First-principles data

Crystal	Space group	measured	Functional	Atomic volume [A^3/atom]
NbS2ICl	Cm	-	r2SCAN+rVV10	25.7
Sr3MnAsF5	R3m	-	r2SCAN	18.2
Cs-Na-Li compound CsNa4Li	I4/mcm	-	r2SCAN	49.6
Tc-Ru compound Tc3Ru	P63/mmc	-	r2SCAN	14.0
SrSiF6	R-3	-	r2SCAN0	13.7
α-PbSnF4	P4/nmm	-	r2SCAN	16.3
KLi2Bi	P63/mmc	-	r2SCAN+rVV10	29.5
RbFeO2	Pna21	RbFeO2 (Pbca): volume 16.86 Å³/atom (298 K, diffraction)	r2SCAN+U	17.1